DFT results

EAM (force field) predicts that CuAl<sub>2</sub> (copper dialuminide) [Cmmm] has a cell volume per atom of 13.4 Å^3/atom. Measurements on CuAl2 (I4/mcm) find a volume of 14.96 Å³/atom (diffraction).
MACE-MPA-0+D3(BJ) (machine-learned potential) gives ordered Sn<sub>0.5</sub>Si<sub>0.5</sub>C [P-4m2] a cell volume per atom of 13.0 Å^3/atom.